{"compound": "rhombohedral NiMg4O5", "space_group": "R-3m, No. 166", "method": "r2SCAN+U", "compression modulus [GPa]": 175}
{"compound": "RbSnBi", "space_group": "C2221", "method": "r²SCAN", "calculated VBM–CBM gap [eV]": 1.21}
{"compound": "rhombohedral TiCu4TeSe3", "space_group": "R3m, No. 160", "system": "temperature: 300, bands: hse06, carriers: electrons, doping: 19", "method": "AMSET without the carriers' screening of phonons (r2SCAN's bands fitted to HSE06's, with spin-orbit coupling)", "n-type Seebeck coefficient S (10¹⁹ cm⁻³, 300 K, AMSET) [μV K⁻¹]": -586, "AMSET power factor at 300 K and optimal electron doping [μW/(cm K²)]": 39.6, "maximum n-type power factor along the best axis at 300 K (AMSET) [μW/(cm K²)]": 40.3, "ratio of the maximum n-type power factor along the best axis to the worst-axis power factor at the same carrier concentration (AMSET, 300 K)": 1.0, "maximum n-type thermoelectric figure of merit at 300 K for an assumed κ_L": 0.83}
{"compound": "tetragonal TiAlN2", "space_group": "P4/mmm, No. 123", "method": "r2SCAN+rVV10", "minimum plasma frequency over polarization directions [eV]": 5.54, "intermediate-to-maximum principal plasma frequency ratio": 1, "α_sol (flat surface) [%]": 36, "visible light transmittance of a film 10 nm thick [%]": 91, "localized surface plasmon resonance quality factor −ε_1/ε_2 at 633 nm": 3.34, "spectral reflectance at 633 nm [%]": 70}
{"compound": "orthorhombic Cu2Ni2FeGd", "space_group": "Cmmm, No. 65", "system": "(130)-oriented surface", "method": "r²SCAN", "E_surf [J/m²]": 1.80}
{"compound": "tetragonal AuCuZr2Hf2", "space_group": "P4/mmm, No. 123", "method": "r²SCAN", "compression modulus [GPa]": 127}
{"compound": "monoclinic GeS2O8", "space_group": "C2/c, No. 15", "method": "r2SCAN+rVV10", "formation enthalpy [eV atom⁻¹]": -1.37}
{"compound": "MgZn2-type CdCu2", "method": "r²SCAN", "ρ [g/cc]": 9.28, "cohesive energy [eV atom⁻¹]": 2.95, "D(E_F) [per eV per atom]": 0.334}
{"compound": "orthorhombic SnMg2O4", "space_group": "Cmmm, No. 65", "method": "G₀W₀@r2SCAN (with r2SCAN's spin-orbit coupling added)", "smallest direct bandgap in single-shot GW (G₀W₀) with spin–orbit effects [eV]": 6.15, "smallest vertical gap minus band gap by single-shot GW including spin-orbit effects [eV]": 0.38}
{"compound": "tetragonal Pd2Zr", "space_group": "I4/mmm, No. 139", "method": "G₀W₀@r2SCAN", "G0W0 quasiparticle lifetime of electrons 2 eV above the Fermi level [fs]": 8.8, "single-shot GW inelastic MFP of excited electrons at 2 eV [nm]": 2.9, "single-shot GW inelastic MFP of excited electrons at 5 eV [nm]": 0.9, "τ_h at 2 eV (G₀W₀) [fs]": 7.0, "inelastic mean free path (IMFP) of 2 eV holes from G₀W₀ [nm]": 1.8}
{"compound": "wurtzite GaAs", "method": "HSE06", "calculated VBM–CBM gap [eV]": 1.35, "experiment": "GaAs (phase not stated): band gap = 1.43 eV (E0 gap)"}
{"compound": "hexagonal Nb3BaO6", "space_group": "P-62m, No. 189", "method": "r²SCAN", "modulus of rigidity [GPa]": 55, "Young's modulus [GPa]": 144}
{"compound": "triclinic ErBO3", "space_group": "P-1, No. 2", "method": "PBE0", "remark": "4f levels left out", "calculated VBM–CBM gap [eV]": 7.67}
{"compound": "monoclinic CuAsP", "space_group": "P2_1/c, No. 14", "method": "GGA-PBEsol", "formation enthalpy [eV atom⁻¹]": -0.04}
{"compound": "Ta2WB2", "space_group": "P4/mbm", "method": "r²SCAN", "modulus of rigidity [GPa]": 224, "Young's modulus [GPa]": 539}
{"compound": "orthorhombic InScAg2S4", "space_group": "Imma, No. 74", "method": "HSE06", "calculated VBM–CBM gap [eV]": 0.99}
{"compound": "hexagonal CaAs2O6", "space_group": "P6_3/mcm, No. 193", "system": "(11-24)-oriented surface", "method": "r²SCAN", "E_surf [J/m²]": 0.95}
{"compound": "orthorhombic MgSrBaP2", "space_group": "Cmc2_1, No. 36", "method": "Boltzmann equation in r2SCAN+rVV10", "wave-like tunneling fraction of the lattice thermal conductivity at 300 K from the Boltzmann transport equation with r2SCAN [%]": 4.03, "ratio of largest to smallest principal lattice thermal conductivity at 300 K from the phonon Boltzmann equation at the r²SCAN level": 2.35, "lattice contribution to the thermal conductivity along the least conducting axis at 300 K, calculated by solving the BTE with the r²SCAN functional [W/(m·K)]": 1.67, "average phonon broadening relative to mode frequency at 300 K from the BTE with the r2SCAN functional [%]": 1.66, "r2SCAN BTE lattice thermal conductivity at 300 K, averaged over x, y and z [W/(m·K)]": 2.83}
{"compound": "rhombohedral IrSn6CoF6", "space_group": "R-3, No. 148", "method": "r2SCAN+rVV10", "formation enthalpy [eV atom⁻¹]": -1.64}
{"compound": "monoclinic LaYB2O6", "space_group": "P2_1/c, No. 14", "method": "r²SCAN", "modulus of rigidity [GPa]": 43, "Young's modulus [GPa]": 112}
{"compound": "orthorhombic V3Na8KO3S9", "space_group": "Cmc2_1, No. 36", "method": "HSE06", "formation enthalpy [eV atom⁻¹]": -1.47}
{"compound": "rhombohedral AlGaSe3", "space_group": "R3m, No. 160", "method": "r2SCAN+rVV10", "magnetic moment [μ_B/atom]": 0.00}
{"compound": "monoclinic VSn5O3", "space_group": "P2_1, No. 4", "method": "r²SCAN", "formation enthalpy [eV atom⁻¹]": -1.08}
{"compound": "Nb2CAs MAX phase", "method": "r²SCAN", "ρ [g/cc]": 7.88, "signed distance to the hull of all other phases (positive above) [meV per atom]": -6, "cohesive energy [eV atom⁻¹]": 6.59, "D(E_F) [per eV per atom]": 0.33, "experiment": "density = 8.025 g/cm³ (theoretical density from lattice parameters)"}
{"compound": "monoclinic NiCs5O4", "space_group": "P2_1/c, No. 14", "system": "temperature: 300", "method": "r2SCAN+U", "four-phonon scattering fraction for heat-carrying modes at 300 K from the Boltzmann transport equation with r2SCAN+U [%]": 13.5, "MFP above which phonons contribute half of κ_L at 300 K from the Boltzmann transport equation with r²SCAN+U [nm]": 3.8}
{"compound": "monoclinic BeGe4O9", "space_group": "P2_1/m, No. 11", "method": "r²SCAN", "volume [Å³/atom]": 9.2}
{"compound": "tetragonal V2TiO6", "space_group": "P4_2/mnm, No. 136", "method": "r²SCAN", "remark": "the magnetic order is undecided", "maximum local magnetic moment [Bohr magnetons]": 0.82, "μ_0M_s [T]": 0.26, "energy of the lowest non-ferromagnetic order relative to the ferromagnetic state [meV per magnetic atom]": 2}
{"compound": "tetragonal Al2BeSiN4", "space_group": "I-42m, No. 121", "method": "HSE06", "calculated minimum direct band gap [eV]": 4.69}
{"compound": "tetragonal Be3CdTe4", "space_group": "P-4m2, No. 115", "system": "carriers: holes", "method": "PBEsol, with HSE06's band energies", "μ_p along the axis of maximum hole mobility, from full matrix elements [cm2/V·s]": 290, "in-plane hole mobility (ab plane of a tetragonal, trigonal or hexagonal crystal) [cm2/V·s]": 290, "μ_h along c (tetragonal, trigonal or hexagonal) [cm2/V·s]": 240, "hole mobility weighted by the density-of-states effective mass to the power 3/2 [cm2/V·s]": 56, "hole transport relaxation time τ_h [fs]": 65, "p-type Seebeck coefficient magnitude predicted by that model for 10¹⁸ carriers/cm³ [μV K⁻¹]": 330}
{"compound": "trigonal SnScSe3", "space_group": "P-31m, No. 162", "method": "r2SCAN+rVV10, without spin-orbit coupling, averaged at 300 K, over all directions", "⟨m_h*⟩ [m_e]": 1.00}
{"compound": "rutile GeO2", "space_group": "P4_2/mnm, No. 136", "system": "temperature: 300, grain: 20", "method": "r²SCAN", "lattice contribution to the c-axis thermal conductivity at 300 K from Boltzmann transport theory at the r2SCAN level [W/(m·K)]": 62.24, "experiment": "GeO2 (P42/mnm): thermal conductivity = 52.9 W/(m K) (film, 1100 nm, along c, 300 K, time-domain thermoreflectance)"}
{"compound": "rhombohedral ordered Mg0.5Zn0.5S", "space_group": "R3m, No. 160", "system": "bands: hse06, direction: fastest, kelvin: 300, field: 100, length: 50", "method": "ensemble Monte Carlo (on r2SCAN's valleys corrected by HSE06)", "mean electron velocity over the first 50 nm of travel (E = 100 kV/cm) [10⁷ cm/s]": 1.74, "electron drift mobility in the field direction from Monte Carlo simulation [cm2/V·s]": 380}